First-principles data

[HISS+SOC] Cu2MgSc3 [P4/mmm], on the lattice of MgSc3Ru2: calculated VBM–CBM gap = 0.00 eV
[PBEsol+SOC] Ni2Si4TiV [P4/mmm]: calculated VBM–CBM gap = 0.00 eV
[DFT-HSE06] Ag2RhTi [I4/mmm]: calculated VBM–CBM gap = 0.00 eV
[DD-r²SCANH] InAl4Sb5 [I-4]: calculated VBM–CBM gap = 1.83 eV
[DFT-PBEsol] CaF6Sn [P312], at 16 GPa: calculated VBM–CBM gap = 5.61 eV
[DFT-r2SCAN] LuSc2AlN4 [R3m]: calculated VBM–CBM gap = 0.53 eV
[HSE12s] Ti4PdAg3 [P4/mmm], on the lattice of Sc4PdAg3: calculated VBM–CBM gap = 0.00 eV
[DFT-HSE06] Ag3BiMg2O6 [C2/m], on the lattice of Na3Mg2BiO6 (remark: doubtful): calculated VBM–CBM gap = 0.97 eV
[HISS] Ra2Zn4AsP3 [Amm2]: calculated VBM–CBM gap = 0.82 eV
[CAM-B3LYP] PdRb2S2 [Immm], on the lattice of K2PdS2: calculated VBM–CBM gap = 5.13 eV
[DFT-HSE06] AlN4Sc3 [Pm-3m]: calculated VBM–CBM gap = 1.45 eV
[optB88-vdW] CdHg4Se5 [I-4]: calculated VBM–CBM gap = 0.00 eV
[DFT-HSE06] BaLu2O4 [Cmcm]: calculated VBM–CBM gap = 4.42 eV
[DFT (LDA)] 1T-hafnium disulfide [P-3m1], +3% uniaxial strain along [1-100], other dimensions held: calculated VBM–CBM gap = 0.65 eV [observed: unstrained HfS2 (1T layered, P-3m1): band gap 2.0 eV]
[HSEsol] Ge5Sn3 [Pmm2]: calculated VBM–CBM gap = 0.00 eV
[M05-2X] STe5Zn6 [Cm], +2% biaxial strain in the (001) plane, other dimensions held: calculated VBM–CBM gap = 4.07 eV
[TM] CGeSi8 [R3m], +1% biaxial strain in the (10-10) plane: calculated VBM–CBM gap = 0.00 eV
[r²SCAN+D4] K2NiF4-type Ca2SiO4 [I4/mmm], +2% biaxial strain in the (100) plane: calculated VBM–CBM gap = 4.84 eV
[DFT-HSE06] CdCu2GeS2Te2 [C2]: calculated VBM–CBM gap = 1.13 eV
[DFT-r2SCAN] CoF6Pt [R-3], at 3 GPa: calculated VBM–CBM gap = 1.36 eV
[HISS] AgO4VZn [I-4], +0.8% biaxial strain in the (100) plane: calculated VBM–CBM gap = 4.82 eV
[OFR2] LuN4Zr3 [Pm-3m]: calculated VBM–CBM gap = 0.00 eV
[r²SCAN+rVV10] Al3Mg [I4/mmm], on the lattice of VAl3: calculated VBM–CBM gap = 0.00 eV
[DFT-HSE06] AtCl2Li3 [Imm2]: calculated VBM–CBM gap = 4.22 eV